First-principles data

## Ca2N2H [C2/c]
r²SCAN+SOC results
remark: doubtful: it includes the strain energy of another functional's geometry
ΔH_f: -0.72 eV/atom

## BaCaW2O8 [I-4m2]
r²SCAN+rVV10 results
remark: doubtful
harmonic average of the effective mass of holes over crystal directions: 2.225 m_0

## InZr₂ [I4/mmm, No. 139]
PET-OMAD-S (machine-learned potential) results
elastic stiffness constant C44: 55.87 GPa
Poisson's ratio (Voigt–Reuss–Hill average): 0.345
longitudinal wave velocity of the polycrystalline aggregate: 4.246 km/s
polycrystalline shear wave velocity: 2.065 km/s
Θ_D (elastic): 247.1 K

## M'-lutetium orthotantalate [P2/c, No. 13]
r²SCAN results
V/N: 11.9 Å³/atom
measured: volume = 11.92 Å³/atom (diffraction)

## Ag₂BaCaCd₂ [P3̄m1, No. 164]
HSE results
min. optical phonon freq. at Γ (imag. as negative): 56.42 cm-1

## F₂LaLuS₂ [C2/m, No. 12]
PET-MAD-S 1.6 (machine-learned potential) results
Θ_D (elastic): 304.8 K

## BaIO₆Rh [P312, No. 149]
PBEsol+DMFT results
largest persistent d-electron local moment in the paramagnet: 0.036 μB
maximum instantaneous local moment of a d shell: 1.048 μB

## Zn4S3Te [Cm]
GGA-PBEsol results
incompressibility: 68 GPa

## Nb₂VW₃ [P4/mmm, No. 123]
PET-MAD-S 1.6 (machine-learned potential) results
V/N: 16.2 Å³/atom

## KLaO₆Ti₂ [C2/m, No. 12], uniaxially strained by +2% along [010]
LDA results
theoretical minimum direct band gap: 3.395 eV

## La₂MgNZn [P4/mmm, No. 123]
HSE results
electronic density of states near the Fermi level (within about 0.4 eV): 0.528 states/eV per atom
isotropic shear modulus μ (Hill approximation): 44.99 GPa
Young's modulus E in the Hill approximation: 110.8 GPa
elastic stiffness constant C11: 138.3 GPa
elastic stiffness constant C12: 33.73 GPa
elastic stiffness constant C13: 42.13 GPa

## cobalt cyanamide [P6₃/mmc, No. 194], -3% biaxial strain parallel to (0001), zero out-of-plane strain
HSE results
electronic density of states near the Fermi level (within about 0.2 eV): 0.239 states/eV per atom
strain energy: 16.99 meV per atom
half-trace of the in-plane stress tensor (compression negative): -11.08 GPa

## cinnabar-type HgSe [P3221]
GGA-PBEsol results
min. optical phonon freq. at Γ (imag. as negative): 26.40 cm-1

## PtCd5 [P-62m]
v2-sregTM results
electronic density of states near the Fermi level (within about 0.2 eV): 0.290 states/eV per atom

## Sr5MgSe5S [Cm]
HSE results
theoretical E_g: 3.19 eV

## t-zirconium oxide
PET-MAD-S 1.6+D3(BJ) (machine-learned potential) results
V/N: 11.2 Å³/atom
measured: volume = 11.13 Å³/atom (diffraction)

## L12 HfPt₃ [Pm3̄m, No. 221]
HSE results
min. optical phonon freq. at Γ (imag. as negative): 114.3 cm-1

## Al₄AsInSb₄ [R3m, No. 160]
r²SCAN results
min. optical phonon freq. at Γ (imag. as negative): 32.30 cm-1

## AlCl₆La [Fm3̄m, No. 225]
AM05 results
theoretical E_g: 3.53 eV

## Cs2Pb2I3Cl2Br [Amm2]
HSE results
remark: doubtful: it includes the strain energy of another functional's geometry
mixing enthalpy with respect to Amm2 Cs₂Pb₂Cl₅Br and Amm2 Cs₂Pb₂I₅Br: 7.835 meV per atom

## CdNa₂S₄Sn [I4̄, No. 82]
DD-r²SCANH results
theoretical minimum direct band gap: 3.902 eV

## Ag₂Al₂Cu₃ [C2/m, No. 12], uniaxially strained by -1% along [001]
r²SCAN results
electronic density of states near the Fermi level (within about 0.2 eV): 0.251 states/eV per atom
strain energy: 0.243 meV per atom
applied uniaxial stress (σ > 0 for tension): -0.184 GPa

## La₂Pd₂Si [Immm, No. 71]
rev-vdW-DF2 results
remark: doubtful: it includes the strain energy of another functional's geometry
ΔH_f: -0.84 eV/atom

## BaSr5SSe3Te2 [Cm]
GGA-PBEsol results
ΔH_f: -1.96 eV/atom

## PdPt₃Si₄Zn₂ [C2, No. 5]
GGA-PBEsol results
incompressibility: 153 GPa

## AlAsBN [Pmm2, No. 25]
MS-B86bl results
ΔH_f: -0.18 eV/atom

## C₃Cr₂Ta₂ [C2/m, No. 12], +2% biaxial strain parallel to (010)
LDA results
theoretical E_g: 0.00 eV

## In₂Nb [P4/mmm, No. 123]
HSEsol results
incompressibility: 112 GPa

## Cs3KLi2P2 [Pm]
r²SCAN results
theoretical minimum direct band gap: 1.428 eV

## AlGaSSe [P3m1, No. 156], -2% biaxial strain parallel to (0001)
evGW0@r²SCAN results
theoretical E_g: 2.51 eV

## Ta3Mn3Ir3Al2Tl [Imm2]
HSE results
V/N: 14.6 Å³/atom

## O₅SW₂ [P4mm, No. 99], +1% biaxial strain parallel to (110)
PBE0 results
min. optical phonon freq. at Γ (imag. as negative): -50.53 cm-1